According to HSE06, HgCd$_3$Se$_4$ [Pm$\bar{3}$m] has a density of states within about 0.2 eV of the Fermi level of 0.151 states/eV per atom.
At the LAK level, MoSi2-type PdTi$_2$ (+1.5% uniaxial strain along [001], other dimensions held) shows a density of states within about 0.2 eV of the Fermi level of 0.610 states/eV per atom and a mean Fermi velocity of 4.414 10⁵ m/s.
At the r²SCAN level, AuPdHf [I4mm] shows a density of states within about 0.2 eV of the Fermi level of 0.332 states/eV per atom, a mean Fermi velocity of 6.061 10⁵ m/s, a shear modulus (Hill average) of 65.43 GPa, a Young's modulus (Hill average) of 174.7 GPa, an elastic constant C11 of 219.8 GPa and an elastic constant C12 of 169.0 GPa.
At the r²SCAN level, ZrTiSe2Te2 [P-3m1] shows a density of states within about 0.2 eV of the Fermi level of 0.461 states/eV per atom.
At the LDA level, CrVZrN3 [P3m1] (-0.75% biaxial strain in the (0001) plane) shows a density of states within about 0.2 eV of the Fermi level of 0.561 states/eV per atom, a spin polarisation near the Fermi level of 5.45 %, a largest spin moment on one atom of 1.740 μB, a magnetocrystalline anisotropy (positive for an easy axis) of -0.008 meV/atom, a magnetocrystalline anisotropy per volume (positive for an easy axis) of -0.136 MJ/m³ and an orbital moment of the most magnetic element of -0.021 μB.
According to PBEsol, HgBaGe [P6$_3$/mmc] (remark: doubtful) has a density of states within about 0.2 eV of the Fermi level of 0.195 states/eV per atom.
According to PBEsol, Sn$_2$CoSi$_2$ [C2/m] has a density of states within about 0.2 eV of the Fermi level of 0.466 states/eV per atom.
According to LDA, Al$_6$MnLa [P4/mmm] has a density of states within about 0.2 eV of the Fermi level of 0.652 states/eV per atom, a spin polarisation near the Fermi level of -38.75 %, a shear modulus (Hill average) of 45.24 GPa, a Young's modulus (Hill average) of 115.2 GPa, an elastic constant C11 of 140.5 GPa and an elastic constant C12 of 47.94 GPa.
According to HSE06, Ti2MoCo [Fm-3m] has a density of states within about 0.2 eV of the Fermi level of 0.456 states/eV per atom and a mean Fermi velocity of 5.644 10⁵ m/s.
According to PBEsol, Ta2B [I4/mcm] has a density of states within about 0.2 eV of the Fermi level of 0.472 states/eV per atom.
According to r²SCAN, ReMgPb$_2$O$_6$ [Fm$\bar{3}$m] has a density of states within about 0.2 eV of the Fermi level of 0.378 states/eV per atom.
According to PBEsol, Ag2CuIn [P3m1] (at 12 GPa) (remark: doubtful) has a density of states within about 0.2 eV of the Fermi level of 0.250 states/eV per atom and a mean Fermi velocity of 10.79 10⁵ m/s.
At the WC level, SnAlPt$_2$Ca [P4/nmm] shows a density of states within about 0.2 eV of the Fermi level of 0.578 states/eV per atom.
According to LAK, Al$_3$Ir$_2$RuSc$_3$ [P$\bar{6}$2m] (-3.6% uniaxial strain along [0001]) has a density of states within about 0.2 eV of the Fermi level of 0.726 states/eV per atom.
At the PBEsol level, Ti3Co2Al3 [P-62m] shows a density of states within about 0.2 eV of the Fermi level of 0.516 states/eV per atom, a shear modulus (Hill average) of 79.60 GPa, a Young's modulus (Hill average) of 202.4 GPa, an elastic constant C11 of 261.1 GPa, an elastic constant C12 of 102.0 GPa and an elastic constant C13 of 96.66 GPa.
At the r2SCAN+rVV10 level, Al$_4$Ni$_2$PtW [R3m] (+1.5% uniaxial strain along [11-20]) shows a density of states within about 0.2 eV of the Fermi level of 0.521 states/eV per atom, an energy relative to the unstrained cell of 1.541 meV/atom and a uniaxial stress, positive in tension of 2.514 GPa.
At the OFR2 level, BaCoZnAl [R3m] shows a density of states within about 0.2 eV of the Fermi level of 0.777 states/eV per atom and a mean Fermi velocity of 3.185 10⁵ m/s.
At the PBEsol level, CuCaO$_2$ [Cmmm] shows a density of states within about 0.2 eV of the Fermi level of 0.271 states/eV per atom.
At the r²SCAN level, Ta2Ti2BiSb [I4mm] shows a density of states within about 0.2 eV of the Fermi level of 0.559 states/eV per atom.
At the rev-vdW-DF2 level, Pt$_2$SnS$_2$Se$_4$ [P3m1] (+1.5% uniaxial strain along [0001], other dimensions held) shows a density of states within about 0.2 eV of the Fermi level of 0.131 states/eV per atom, an energy relative to the unstrained cell of 0.243 meV/atom and a uniaxial stress, positive in tension of 0.419 GPa.
At the r²SCAN level, RhCo6Pd [P-6m2] shows a density of states within about 0.2 eV of the Fermi level of 0.750 states/eV per atom, a spin polarisation near the Fermi level of -60.38 % and a largest spin moment on one atom of 1.973 μB.
At the PBEsol+D3(BJ) level, Si$_4$GeSn$_3$ [P3m1] (+1.6% biaxial strain in the (0001) plane) shows a density of states within about 0.2 eV of the Fermi level of 0.037 states/eV per atom.
At the r²SCAN level, AgInSe$_2$ (silver indium selenide) [R$\bar{3}$m] (+1% uniaxial strain along [11-20]) (remark: doubtful: the cell may not be fully relaxed) shows a density of states within about 0.2 eV of the Fermi level of 0.218 states/eV per atom.
According to r2SCAN+D3(BJ), V$_2$SnTe$_3$Se$_3$ [P3m1] has a density of states within about 0.2 eV of the Fermi level of 0.695 states/eV per atom, a spin polarisation near the Fermi level of 48.11 % and a largest spin moment on one atom of 1.549 μB.
At the PBEsol level, ScCoTiSi2 [C2/m] (+2% biaxial strain in the (100) plane) shows a density of states within about 0.2 eV of the Fermi level of 0.660 states/eV per atom, an energy relative to the unstrained cell of 9.724 meV/atom and a mean in-plane stress, positive in tension of 5.304 GPa.
According to HSE06, TaW4Cr4 [I4/mmm] (at 6 GPa) has a density of states within about 0.2 eV of the Fermi level of 0.378 states/eV per atom.
According to PBEsol, BiDyBa$_2$O$_6$ [Fm$\bar{3}$m] (at 4 GPa) (remark: doubtful: the average over energy may be far from the value at the Fermi level itself, and can even change the other way) has a density of states within about 0.2 eV of the Fermi level of 0.350 states/eV per atom.
According to SOGGA, CoMnGe [P6$_3$/mmc] (-2.25% uniaxial strain along [11-20]) has a density of states within about 0.2 eV of the Fermi level of 0.803 states/eV per atom, a spin polarisation near the Fermi level of -12.01 % and a largest spin moment on one atom of 2.463 μB. In the lab, CoMnGe (hexagonal Ni2In-type, P63/mmc) shows an ordered moment of 2.4 μB (for Mn, NMR).
At the v2-sregTM level, HfZrCdC [Amm2] (+1.12% shear strain between [100] and [010]) shows a density of states within about 0.2 eV of the Fermi level of 0.376 states/eV per atom.
According to HSE06, AgCu$_4$Ir [P3m1] (+3% uniaxial strain along [11-20], other dimensions held) (remark: doubtful: the average over energy may be far from the value at the Fermi level itself, and can even change the other way) has a density of states within about 0.2 eV of the Fermi level of 0.391 states/eV per atom.
According to r²SCAN, NiCoGe [P63/mmc] has a density of states within about 0.2 eV of the Fermi level of 0.762 states/eV per atom.
According to PBEsol+SOC, CoF3 [Pm-3m] has a density of states within about 0.2 eV of the Fermi level of 1.076 states/eV per atom, a largest spin moment on one atom of 2.506 μB and a largest orbital moment on one atom, in size of 0.164 μB. In experiments on CoF3 (R-3c), the ordered moment is 4.4 μB (for Co, 4.2 K).